First-principles data

1. AlNb (P4/mmm, no. 123): PET-OMat-S (machine-learned potential) elastic stiffness c11 300.9 GPa, elastic stiffness c12 42.61 GPa, elastic stiffness c13 106.1 GPa, elastic stiffness c33 192.2 GPa, elastic stiffness c44 88.80 GPa
2. HfSnO4 (Cmmm, no. 65): DFT-LDA ε_s 17
3. TiS2 (P-3m1, no. 164), ε_biax = +1.2% in the (0001) plane: PBE+D3(BJ) (remark: without LO-TO splitting) highest Γ-point phonon frequency 372 1/cm
4. Pr2NiSi2 (C2/m, no. 12): DFT (PBE) volume per atom 21 Å^3/atom
5. zincblende GaN: MS2 volume per atom 11 Å^3/atom; vs expt.: GaN (P63mc): volume = 11.52 Å³/atom (diffraction)
6. cubic perovskite BaCrO3 (Pm-3m): DFT (r2SCAN) (remark: not the ground state) incompressibility 180 GPa
7. Sr3HfZr2O9 (P4/mmm, no. 123), +2% axial strain in the [001] direction: HSE06@PBE calculated VBM–CBM gap 5.2 eV
8. SrTiO3 (P4mm, no. 99): DFT (PBEsol) relative energy vs. the Pm-3m polymorph -0.16 meV per atom
9. L12 ScPd3: DFT (PBE) volume per atom 16 Å^3/atom; vs expt.: volume = 15.63 Å³/atom (diffraction)
10. ordered Hg0.5Zn0.5S0.75Se0.25 (P3m1, no. 156): DFT (PBE) volume per atom 24 Å^3/atom
11. MnFe2Ni2 (I4mm, no. 107), +2% axial strain in the [001] direction: DFT (PBE) (remark: doubtful) magnetic moment 0.7 μ_B/atom
12. LaYSc2O6 (Pm, no. 6), under an applied pressure of 4.5 GPa: revPBE calculated VBM–CBM gap 3.5 eV
13. rhombohedral Al4C3 (R-3m, no. 166), ε_biax = +1.5% in the (0001) plane: DFT (PBE) lowest zone-centre optic mode frequency (negative when imaginary) 170.1 1/cm
14. TaTi2RuO8 (Pmmm): DFT (r2SCAN) heat of formation -2.7 eV/atom
15. ZrSnS4 (P-3m1, no. 164): DFT (PBE) calculated direct gap E_g,dir 1.441 eV
16. TiTaNbC3 (Pm, no. 6), [001], [100] shear strain component = +3%: DFT (r2SCAN) density of states N(E) averaged over approximately E_F ± 0.4 eV 0.308 states/eV per atom, energy difference ΔE with respect to the unstrained lattice 7.375 meV per atom, shear stress 7.135 GPa
17. ordered Ga0.75Al0.25P0.25As0.75 (R3m, no. 160): PET-MAD-S 1.6+D3(BJ) (machine-learned potential) volume per atom 22 Å^3/atom
18. BaMnO3 (R3m, no. 160), ε_biax = +4.5% in the (0001) plane, all other strains zero: DFT (r2SCAN) m_h* (harmonic average over directions) 2.563 m_0, largest single-site spin moment (m_max) 2.817 μ_B, energy difference ΔE with respect to the unstrained lattice 41.03 meV per atom, ⟨σ_∥⟩ (tension positive) 10.51 GPa; vs expt.: unstrained BaMnO3 (hexagonal, P63/mmc): ordered moment = 3 μB (for Mn, 1.8 K)
19. Ag2As2SnS6 (P-3, no. 147): rev-vdW-DF2 (remark: doubtful: it relaxed to a cell whose proportions differ from the given one's by over 8%; without LO-TO splitting) highest Γ-point phonon frequency 351 1/cm
20. Ge2CO6 (C222, no. 21): AM05 (remark: doubtful) m_h* (harmonic average over directions) 3.284 m_0
21. 1T-TaS2, +1% axial strain in the [1-100] direction: PBE+D3(BJ) volume per atom 19 Å^3/atom; vs expt.: unstrained TaS2 (Fmm2): volume = 35.06 Å³/atom (diffraction)
22. ordered AlP0.5Sb0.5 (P3m1, no. 156): DFT (r2SCAN) (remark: doubtful: it includes the strain energy of another functional's geometry) heat of formation -0.4 eV/atom
23. Si3GePb2 (F222): DFT (PBE) volume per atom 22 Å^3/atom
24. InGaSe3, two-dimensional structure, ΔL/L_0 = +2% along the in-plane direction orthogonal to a shortest lattice vector, other dimensions clamped: DFT (PBEsol) (remark: doubtful) IP 6.1 eV